Calculated properties

Crystal & Space group & System & measured & Functional & Remark & Result \\
\hline
monoclinic Cs₂SnTe₃ & C2/m & - & - & DFT-r2SCAN & - & calculated electronic band gap 1.26 eV \\
Rh6Pt3Sn & R-3m & - & - & DFT-r2SCAN & - & G 94 GPa; elastic modulus (E) 250 GPa \\
trigonal NaY₂PS₂ & P3̄m1 & - & - & DFT-r2SCAN & - & net magnetization 0.00 μB per atom \\
monoclinic LiCo₂Ni₆Ga₉As₂ & P2/m & - & - & DFT-PBEsol & - & net magnetization 0.00 μB per atom \\
tetragonal Li₃VO₄ & I4̄2m & - & - & DFT-r2SCAN & - & optical dielectric constant calculated with r2SCAN 3.08 \\
Ni2BeGe & Fm-3m & - & - & DFT-r2SCAN & - & ρ_calc 7.88 g/cm³; energy above the convex hull of competing phases 82 meV atom⁻¹; E_coh 4.53 eV/atom; DOS(EF) 0.42 per eV per atom \\
ScHfVSiO8 & I-4m2 & - & - & DFT-r2SCAN & - & E_f -3.27 eV/atom \\
orthorhombic NaCaBiMoO₆ & Pna2₁ & - & - & DFT-HSE06 & - & calculated electronic band gap 3.85 eV \\
orthorhombic Na₂SiS₃ & Cmc2₁ & - & - & DFT-r2SCAN & - & ρ_calc 1.97 g/cm³; energy above the convex hull of competing phases 32 meV atom⁻¹; E_coh 3.78 eV/atom \\
orthorhombic Ba₁₂Ga₃AlTe₂O₂₄ & Cmmm & - & - & r2SCAN+rVV10 & - & bulk elastic modulus 95 GPa \\
tetragonal ordered Sn₀.₁Ge₀.₉(1 1 0) slab & I4̄ & - & - & r2SCAN+rVV10 & - & E_vac − E_VBM 4.67 eV \\
CsAg2I3 & P21 & - & - & DFT-HSE06 & - & calculated direct band gap 3.34 eV; calculated energy gap including spin-orbit interaction 3.10 eV \\
monoclinic Ti₇O₁₃ & C2/m & - & - & DFT-r2SCAN & the magnetic order is undecided & largest atom-resolved magnetic moment 0.09 μ_B; magnetization 0.00 T; absolute DOS spin polarization at EF 8 %; ferromagnetic stabilization energy relative to the lowest competing magnetic order 0.0 meV per magnetic atom \\
LuTiSi & P4/nmm & (001) surface & - & DFT-PBEsol & - & specific surface energy 1.07 J m-2 \\
monoclinic La₂ScAlO₆ & P2₁/c & - & - & DFT-HSE06 & - & calculated electronic band gap 5.91 eV \\
Sc8HTe12 & C2 & no spin & - & r2SCAN+rVV10 & - & volume per atom 28.2 Å3/atom \\
tetragonal KRu₂Sb₂ & I4/mmm & - & - & r2SCAN+rVV10 & - & net magnetization 0.00 μB per atom \\
BiScTe3 & R3m & - & - & r2SCAN+rVV10 & - & calculated electronic band gap 1.02 eV \\
Zr3TlB5 & R-3m & - & - & DFT-r2SCAN & - & E_f -0.88 eV/atom \\
hexagonal Zr₅Pb₃O(0001) slab & P6₃/mcm & - & - & DFT-PBEsol & - & work function φ 3.42 eV \\
MgNiP2O7 & C2 & - & - & r2SCAN+U & - & E_f -2.48 eV/atom \\
triclinic Sc₂Nb₂F₁₃ & P1̄ & - & - & DFT-r2SCAN & the magnetic order is undecided & largest atom-resolved magnetic moment 0.77 μ_B; magnetization 0.15 T; ferromagnetic stabilization energy relative to the lowest competing magnetic order 0.0 meV per magnetic atom \\
cubic YNi₇O₁₂(3 2 1) slab & Im3̄ & - & - & DFT-r2SCAN & perhaps lowered by a distortion & specific surface energy 1.57 J m-2 \\
CsCo20Ge6 & P-3m1 & - & - & DFT-r2SCAN & - & surface energy weighted by Wulff facet area fractions 1.08 J m-2; Wulff area ratio A_{hkl}/A_total for the dominant form 70 %; flatness of the crystal's equilibrium form 1; elongation of the crystal's equilibrium form 1.73; Wulff shape sphericity Ψ 0.88; ΔEf (5 nm particle) 0.175 eV/atom \\
fluorite-type MgF₂ & Fm3̄m & - & MgF2 (P42/mnm): density = 3.127 g/cm³ (298 K), cohesive energy = 4.91 eV per atom (heats of formation) & DFT-r2SCAN & - & ρ_calc 3.50 g/cm³; energy above the convex hull of competing phases 162 meV atom⁻¹; E_coh 4.83 eV/atom \\
orthorhombic ScGa₃O₆ & Pna2₁ & - & - & PBE0 & - & E_f -2.40 eV/atom \\
MgZn3O4 & R3m & - & MgZn3O4 (alloy, P63mc): band gap = 3.83 eV (film, optical absorption) & DFT-HSE06 & - & calculated direct band gap 2.79 eV; ρ_calc 4.96 g/cm³; energy above the convex hull of competing phases 37 meV atom⁻¹ \\
orthorhombic BaLuYSn₂Se & Pmmn & - & - & r2SCAN+rVV10 & - & E_f -1.27 eV/atom \\
hexagonal Ta₂C & P6₃/mmc & - & - & DFT-r2SCAN & - & bulk elastic modulus 257 GPa \\
orthorhombic ordered In₀.₅Al₀.₅P & Pmc2₁ & - & In0.5Al0.5P (zincblende random alloy, F-43m): smallest direct gap = 2.6 eV (film, low-temperature optical absorption) & DFT-HSE06 & - & calculated direct band gap 2.42 eV \\
orthorhombic Y₂S₃ & Fddd & - & Y2S3 (P21/m): volume = 23.57 Å³/atom (293 K, diffraction) & r2SCAN+rVV10 & - & volume per atom 25.7 Å3/atom \\
tetradymite-type Sb₂Te₂Se & - & - & - & r2SCAN+rVV10 & - & E_f -0.20 eV/atom \\